DFT results

[optB88-vdW] rock-salt InN (space group Fm-3m): V/N = 13 A^3/atom [experiment: InN (P63mc): volume = 15.39 Å³/atom (diffraction)]
[MACE-MPA-0 (machine-learned potential)] ZrHfN (space group #65): V/N = 16 A^3/atom
[rev-vdW-DF2] Mo3W2NbS6Se6 (space group #189), uniaxial strain ∥ [0001]: -3%: V/N = 19 A^3/atom
[GGA-PBEsol] Ca3PH3 (space group #221): V/N = 22 A^3/atom
[LDA] indium(III) phosphate (space group #62), uniaxial strain ∥ [010]: +2.4%: V/N = 12 A^3/atom [experiment: unstrained InPO4 (Cmcm): volume = 11.75 Å³/atom (diffraction)]
[SevenNet-l3i5 (machine-learned potential)] Cu2Ni2Co (space group #160): V/N = 11 A^3/atom
[GGA-PBE] TaMnP2 (space group #164): V/N = 14 A^3/atom
[GGA-PBEsol] SnNbSr2O6 (space group #123), at a pressure of 6 GPa: V/N = 13 A^3/atom
[PET-OMat-S (machine-learned potential)] InAuCs2Br6 (space group #225), at a pressure of 0.5 GPa: V/N = 34 A^3/atom
[PBE+U] FeNa2P2O7 (space group #113): V/N = 14 A^3/atom
[MACE-MPA-0 (machine-learned potential)] Mg2Zn3Se5 (space group R3m): V/N = 25 A^3/atom
[MACE-MPA-0 (machine-learned potential)] MnBi (space group P63/mmc), at 1.5 GPa: V/N = 22 A^3/atom [experiment: MnBi (P63/mmc) at ambient pressure: volume = 24.50 Å³/atom (diffraction)]
[PET-OMAD-S (machine-learned potential)] Ti2PbSrO6 (space group #123), ordered P4/mmm structure with 67% unlike-atom pairs: V/N = 12 A^3/atom
[GGA-PBEsol] VHf3O8 (space group #115): V/N = 10 A^3/atom
[GGA-PBE] Al2GaScN4 (space group #6): V/N = 12 A^3/atom
[PET-OMat-S (machine-learned potential)] Ga2ScPO7 (space group #8), uniaxial strain ∥ [010]: -1.5%: V/N = 12 A^3/atom